First-principles data

According to GGA-PBE, SrZnSb2 [Pnma] has a volume of 28.5 Å³ per atom. When it is measured, the volume is 28.08 Å³/atom (diffraction).
According to HSE, Rb₂GeBr₆ [Fm3̄m, #225] has a theoretical least direct gap of 1.46 eV.